## Ta2Nb2TiMoN6 [P-6]
DFT (LDA) results
theoretical band gap Eg: 0.0 eV

## 1T-HfS2 [P-3m1], +1% uniaxial strain along [1-100]
GW (G₀W₀@PBEsol) results
theoretical band gap Eg: 1.7 eV
observed: unstrained HfS2 (1T octahedral layered, P-3m1): band gap 1.96 eV